MgPb3Se3Te in R3m by MACE-MPA-0 (machine-learned potential) -> shear modulus (Hill average) 5.66 GPa, Young's modulus (Hill average) 15.73 GPa, elastic constant C11 47.87 GPa, elastic constant C12 39.01 GPa, elastic constant C13 13.09 GPa, elastic constant C33 21.75 GPa
AlBPSb in P3m1 by SCAN0 -> computed band gap 2.04 eV
Pb2TeI2 in R-3m by optB88-vdW -> bulk modulus 19 GPa
CsRbInGaO$_4$ in I$\bar{4}$, pressure: 9 GPa by HSE06 -> computed smallest direct gap 4.294 eV
rhombohedral GeTe, +3% [11$\bar{2}$0] uniaxial strain by PBEsol -> volume 26.5 Å³ per atom; vs measured: unstrained GeTe (Fm-3m): volume = 27.16 Å³/atom (diffraction)
Mg$_2$AsH in R$\bar{3}$m by LDA -> density of states within about 0.2 eV of the Fermi level 0.081 states/eV per atom
TaWMo2P4 in Amm2 by r2SCAN -> phonon-limited resistivity at 300 K 22.2 μΩ cm
CN in Pnnm, +1% uniaxial strain along [010] by r2SCAN -> energy relative to the unstrained cell 0.914 meV/atom, uniaxial stress, positive in tension 4.724 GPa
V$_2$Ga$_3$ in C2/m by r2SCAN -> formation energy -0.19 eV per atom
In$_3$AlN$_3$Sb in P3m1 by PBEsol -> formation energy 0.03 eV per atom
Rb4Pd2SeS3 in Cm by r2SCAN+D3(BJ) (remark: doubtful) -> electron effective mass 0.78 electron masses
CaH$_4$O$_2$BrCl in Cm by HSE06 (remark: without LO-TO splitting) -> highest zone-center phonon 3698 cm⁻¹
Rb$_4$SSe in P4/mmm, (001) plane strained biaxially by -0.5% by PBEsol -> static dielectric constant 6.2
MgP2O6 in C2/m by r2SCAN+D3(BJ) -> electron effective mass 0.47 electron masses
ZrNbWPd in Immm by PBEsol -> volume 16.9 Å³ per atom
Ti3O in Cmcm by HSE06 -> density of states within about 0.2 eV of the Fermi level 0.388 states/eV per atom
NbVB$_4$ in Pmmm, (1,1) superlattice by LDA (VWN) -> density of states within about 0.4 eV of the Fermi level 0.419 states/eV per atom
NbVPd2 in P4/mmm by r2SCAN -> density 9.870 g/cm³, mean distance to the nearest neighbour 2.725 Å, lattice constant a 3.854 Å, lattice constant c 4.041 Å, mean distance from the V site to its 12 nearest neighbours 2.770 Å
HfZrSnSe6 in P312, -1% biaxial strain in the (0001) plane by PET-OMat-S+D3(BJ) (machine-learned potential) -> energy relative to the unstrained cell 1.909 meV/atom, mean in-plane stress, positive in tension -1.241 GPa
RbAlPH in P6$_3$mc, (0001) plane strained biaxially by +1.5% by HSE06 (remark: without LO-TO splitting) -> highest zone-center phonon 1701 cm⁻¹
Al$_4$Te$_4$BrClI$_2$ in P1 by r2SCAN+D3(BJ) -> hole mass (harmonic mean over directions) 0.665 m_e, shear modulus (Hill average) 5.81 GPa, Young's modulus (Hill average) 14.90 GPa, highest zone-centre vibration of the computed cell 516.5 cm⁻¹, energy of mixing from Al2Te2ClI and Al2Te2BrI in the Cm structure 0.348 meV/atom, Poisson's ratio (Hill average) 0.282
Sc$_6$Zn$_2$HgAl$_3$ in Cmmm by HSE06 -> volume 19.5 Å³ per atom
In$_5$As$_4$Sb in I$\bar{4}$, under +3.6% shear between [001] and [110] by PET-OMat-S (machine-learned potential) (remark: without LO-TO splitting) -> highest zone-center phonon 206 cm⁻¹
Fr$_2$AgAu$_5$S$_4$ in P$\bar{1}$ by PBEsol -> density 7.795 g/cm³, mean distance to the nearest neighbour 2.551 Å, lattice constant a 6.039 Å, lattice constant b 8.038 Å, lattice constant c 8.294 Å, mean distance from Ag to its 2 nearest neighbours 2.374 Å